## LaPtSi3 in Fmm2
DFT-HSE06 results
volume: 18.2 A^3/atom

## NaIn2I3 in Immm
DFT-PBEsol results
volume: 37.5 A^3/atom

## ordered In0.8Al0.2N in Imm2, orthorhombic, under uniaxial strain of +2.4% in the [010] direction, other dimensions fixed
DFT-HSE06 results
calculated bandgap energy: 0.95 eV

## Ba8Zn3Cd in C2/m
DFT-r2SCAN results
volume: 44.5 A^3/atom

## Ta-Ru-Ni-Cu compound TaRuNiCu in Pmmm, orthorhombic, biaxial ε∥ = -0.8%, (001) plane
DFT-HSE06 results
volume: 13.1 A^3/atom

## LuTiNO2 in I2_12_12_1, orthorhombic
HISS results
volume: 11.1 A^3/atom

## ordered CdS0.5Se0.5 in I4_1/amd, tetragonal
LAK results
calculated bandgap energy: 0.60 eV

## Re6AlGe (rhenium aluminum germanide) in Pm-3, cubic
HISS results
remark: without LO-TO splitting
highest phonon wavenumber at q = 0 (without LO–TO splitting): 359 1/cm

## α-As2Se3, uniaxially strained by -2% along [001]
HSE06+D3(BJ) results
softest optical mode frequency at q = 0 (negative if unstable): 24.60 1/cm

## Mg-Hf-Pt compound Mg2HfPt3 in P4/mmm, tetragonal
mBEEF results
near-Fermi-level density of states (DOS, window half-width ≈ 0.2 eV): 0.344 states/eV per atom

## AlF3 in Pm-3m
GW (G0W0@HSE06) results
calculated bandgap energy: 13.12 eV
experiment: AlF3 (R-3c): band gap = 11.0 eV (approximate value)

## ordered PbS0.25Se0.75 in Pmmm, orthorhombic
DFT-PBEsol results
enthalpy of formation: -0.54 eV per atom

## LuAlCO in R-3m, rhombohedral, in the ScAlCO lattice
RS-DDH results
calculated minimum direct band gap: 2.046 eV

## HgCu4 in I4/m
WC results
softest optical mode frequency at q = 0 (negative if unstable): 120.2 1/cm

## CsLiZnTe2 in P3m1
DFT (LDA) results
mh* (harmonic average over directions): 0.355 mₑ

## IrB2 in P63/mmc
DFT-PBEsol results
enthalpy of formation: -0.08 eV per atom

## BaPbSe2 (barium lead selenide) in P6_3/mmc, hexagonal
DFT-PBEsol results
remark: doubtful
direction-averaged optical dielectric constant: 8.570
static refractive index n(0) averaged over directions: 2.927

## CsKPF6 in P3m1, trigonal
DFT-PBEsol results
near-Fermi-level density of states (DOS, window half-width ≈ 0.2 eV): 0.422 states/eV per atom
Voigt–Reuss–Hill shear modulus: 6.37 GPa
modulus of elasticity (Hill average): 16.18 GPa
C11: 32.27 GPa
C12: 11.62 GPa
C13: 7.44 GPa

## Mo-Ni compound MoNi5 in P-62m, hexagonal
vdW-DF-cx results
near-Fermi-level density of states (DOS, window half-width ≈ 0.2 eV): 1.157 states/eV per atom

## CoGa2Se4 (cobalt gallium selenide) in I-42m, tetragonal, biaxial ε∥ = +0.75%, (001) plane
HISS results
maximum spin magnetic moment on a single atom: 2.643 Bohr magnetons
E(ε) − E(0): 0.749 meV atom⁻¹
mean in-plane normal stress in the tension-positive convention: 0.670 GPa

## ordered Mg0.25Zn0.75O in R-3m, rhombohedral
DFT (LDA) results
calculated bandgap energy: 1.58 eV
experiment: Mg0.25Zn0.75O (alloy, wurtzite, P63mc): band gap = 3.8 eV (film, 300 K, optical absorption)

## Al-Y compound Al2Y in I4/mmm, tetragonal, in the Mg2Y lattice
SCAN+rVV10 results
near-Fermi-level density of states (DOS, window half-width ≈ 0.2 eV): 0.847 states/eV per atom
average electron speed at the Fermi level: 5.067 10⁵ m/s

## CrAs2 (chromium arsenide) in C2/m, monoclinic
OFR2 results
near-Fermi-level density of states (DOS, window half-width ≈ 0.2 eV): 0.439 states/eV per atom

## Au4SnSiBi4 in Pm
optB88-vdW results
remark: doubtful: it includes the strain energy of another functional's geometry
mixing enthalpy with respect to P21/m Au2SnBi2 and P21/m Au2SiBi2: 12.45 meV atom⁻¹